First-principles data

Within r²SCAN+rVV10, Cs2La3SbTe4 (R-3m, no. 166) is found to have a volume of 41 Å³/atom. Within PBE, B6BrK3O10 (R3m, no. 160) is found to have a volume of 14 Å³/atom. In experiments on B6BrK3O10 (R3m), the volume is 13.12 Å³/atom (296 K, diffraction). Fe4RbS5 (C2/m, no. 12) was studied in r2SCAN, where its volume equals 25 Å³/atom. Within r2SCAN, CCo2MnSc (P4/mmm, no. 123) is found to have a volume of 13 Å³/atom. C6Cs2MnN6Y (Fm-3m, no. 225) was studied in r2SCAN, where its volume equals 20 Å³/atom. B2CCr2V (Cmmm, no. 65) (NM calculation) was studied in r2SCAN, where its volume equals 9 Å³/atom. Within r²SCAN+rVV10, cesium tin tribromide (P-1, no. 2) is found to have a volume of 37 Å³/atom. B2NbNi (Pnma, no. 62) (NM calculation) was studied in r2SCAN, where its volume equals 10 Å³/atom. BaBi2Na2O5 (P1, no. 1) was studied in r²SCAN+rVV10, where its volume equals 17 Å³/atom. Within r2SCAN, RbScTi2O6 (Cmcm) is found to have a volume of 14 Å³/atom. Within r2SCAN, PPt4Rb (P-1, no. 2) is found to have a volume of 27 Å³/atom. Br3RbSc (P6_3/mmc, no. 194) was studied in r²SCAN+rVV10, where its volume equals 31 Å³/atom. La2MnC6Sb (R3m) was studied in r²SCAN+rVV10, where its volume equals 15 Å³/atom. Within HSE06, AsAuO3 (C2/m, no. 12) is found to have a volume of 13 Å³/atom. Within PBE, AlF6Y (Fm-3m, no. 225) is found to have a volume of 16 Å³/atom. Within r²SCAN+rVV10, Ta7HgS2 (P4/mmm) is found to have a volume of 19 Å³/atom. Within PBEsol, Ca2Pd4GeAs (Pmn21) is found to have a volume of 18 Å³/atom. Within r2SCAN, O11Tl4U3 (C2/m, no. 12) (NM calculation) is found to have a volume of 18 Å³/atom. Within r2SCAN, AgF4In (C2/c, no. 15) is found to have a volume of 14 Å³/atom. O6RaThTi2 (P2_1, no. 4) was studied in r²SCAN+U, where its volume equals 13 Å³/atom. Within r²SCAN+U+rVV10, Br7Mn2Ru (C2/m, no. 12) is found to have a volume of 27 Å³/atom. BaLi2Sb2 (I4/mmm, no. 139) was studied in r²SCAN+rVV10, where its volume equals 27 Å³/atom. Within PBE, GdMg2Pd (Cmcm) is found to have a volume of 23 Å³/atom. trimanganese silicide (Pm-3n, no. 223) (NM calculation) was studied in PBE, where its volume equals 11 Å³/atom. In the lab, Mn3Si (Fm-3m) shows a volume of 11.71 Å³/atom (diffraction). Within r2SCAN, O6W2Zr (P4_2/mnm, no. 136) is found to have a volume of 12 Å³/atom. AsFeMnO5 (C2/c, no. 15) was studied in r2SCAN, where its volume equals 12 Å³/atom. BrCl7Th2 (P1, no. 1) was studied in r²SCAN+rVV10, where its volume equals 27 Å³/atom. As2OSr4 (I4/mmm, no. 139) was studied in r²SCAN+rVV10, where its volume equals 27 Å³/atom. As4Be4LiRb3 (Cm, no. 8) was studied in r²SCAN+rVV10, where its volume equals 25 Å³/atom. Cl3GaSe4Te2 (Cm, no. 8) was studied in rev-vdW-DF2, where its volume equals 37 Å³/atom. Within r2SCAN, Bi4Ce3Pd3 (I-43d, no. 220) is found to have a volume of 26 Å³/atom. Ti9S10 (P-6m2) was studied in PBE, where its volume equals 16 Å³/atom.